First-principles data

formula; symmetry; system; experiment; functional; result
BaY2NiO5; Immm; -; -; r2SCAN+U; E_f -3.1 eV atom⁻¹
LaPtGe3; I4mm; interstitial hydrogen; -; PBE; "H binding energy (one added atom) -0.82 eV; ΔV on adding one H atom 4.6 Å³; M_tot(host cell + one H atom) − M_tot(host cell) 0.00 μ_B"
ZnSc2Ga2O7; P63mc; -; -; r2SCAN; bulk modulus B_0 193 GPa
Cu Σ5(310) with Nb; -; -; -; VASP (PBEsol); "average segregation energy -1.38 eV per solute; grain-boundary embrittlement energy E_emb -1.10 eV per solute; segregation energy of the least strongly bound solute atom -1.38 eV; grain-boundary expansion e_GB 0.994 Å"
CaThGe3 (001); P-4m2; -; -; r2SCAN; specific surface energy 0.5 J m-2
ZrN on 1.8 nm HfO2 and 0.7 nm SiO2, cap plane with 1 Ti, oxygen plane with 3 vacant, contact plane with 4 vacant; -; -; -; PBE; interface separation work (W_sep) 8.98 J m-2
SrMgP2O7; C2/c; -; SrMgP2O7 (P21/c): volume 12.72 Å³/atom (293 K, diffraction); r2SCAN+rVV10; cell volume per atom 14 A^3/atom
TiBe; Pm-3m; -; -; r2SCAN; magnetic moment 0.0 μ_B/atom